DFT results

| Formula | Symmetry | System | Theory | Remark | Largest spin moment on one atom [μB] | experiment |
|---|---|---|---|---|---|---|
| MgCd2Zn3Te6 | Pmm2, no. 25 | V_Zn^0 (site 2 of 3), supercell size: 24 atoms | AK13 | - | 0.277 | - |
| BaSrCaFeO6 | F-43m, no. 216 | - | HISS | - | 2.720 | - |
| Ti2VO6 (1 0 0) | Pnnm, no. 58 | 9.3 Å thick film | hybrid DFT (HSE06) | doubtful: the run may have ended in a false, metastable or unconverged electronic or spin state | 1.531 | - |
| Gd2CuO4 (1 0 0) | I4/mmm, no. 139 | 3.9 Å thick film | DFT (r2SCAN) | - | 6.784 | - |
| NiTeO2 | R-3m, no. 166 | - | hybrid DFT (HSE06) | - | 1.721 | - |
| K3NiO2 (1 0 0) | P42/mnm, no. 136 | 6.0 Å thick film | r2SCAN+rVV10 | - | 0.841 | - |
| IrNiO4 (1 1 0) | I41md, no. 109 | 4.4 Å thick film | DFT (r2SCAN) | doubtful: the cell isn't fully relaxed | 1.594 | - |
| hexagonal CsVCl3 (11-20) | P63/mmc, no. 194 | 14.4 Å thick film | DFT (r2SCAN) | not the ground state | 2.614 | - |
| MnAlSi (1 1 0) | I4mm, no. 107 | 6.4 Å thick film | DFT (PBEsol) | - | 1.841 | - |
| BiSeBr | - | V_Br^0 in a sheet, supercell size: 36 atoms | r2SCAN+rVV10 | doubtful: differences from other cells or methods may come from unequal k-meshes, smearings or other settings | 0.101 | - |
| SrH2S2 | P-3m1, no. 164 | V_H^0, supercell size: 45 atoms | r2SCANh | doubtful: differences from other cells or methods may come from unequal k-meshes, smearings or other settings | 0.779 | - |
| MgMnBi2S4Br2 (0 1 0) | C2/m, no. 12 | 7.8 Å thick film | r2SCAN+rVV10 | not the ground state | 4.465 | - |
| CrTiSiN (11-20) | R3m, no. 160 | 7.2 Å thick film | hybrid DFT (HSE06) | - | 3.373 | - |
| AgCoF4 (0 1 0) | Cmmm, no. 65 | 7.2 Å thick film | PBEsol+U | not the ground state | 3.163 | - |
| BaY2NiO5 | Immm | (100) surface, 3.7 Å film | HISS | not the ground state | 1.721 | - |
| CuFeSe2 | P-42m | - | N12 | - | 2.897 | - |
| NpI3 | Cmcm, no. 63 | ultrathin sheet, 1-layer | HSE06+D3(BJ) | - | 3.877 | - |
| CoNi (0 0 1) | Pnma, no. 62 | 9.9 Å thick film | DFT (PBEsol) | - | 1.978 | - |
| ZnVO3 | Cmcm | - | TM | - | 0.990 | - |
| Ba2MnTe3 | Pnma | - | WC | not the ground state | 4.359 | - |
| CrSbS3 | Pnma, no. 62 | - | r2SCAN+rVV10 | - | 2.877 | ordered moment 2.37 μB (for Cr, neutron powder diffraction) |
| KCdCO3F | P-6c2, no. 188 | V_Cd^0, supercell size: 42 atoms | MVS | - | 0.170 | - |
| ReCr2O6 | P42/mnm, no. 136 | - | PBEsol+U | - | 2.924 | ordered moment 1.63 μB (for Cr, 2 K, neutron powder diffraction) |
| SrRuOsO6 | P312, no. 149 | - | OFR2 | doubtful: the run may have ended in a false, metastable or unconverged electronic or spin state | 0.000 | - |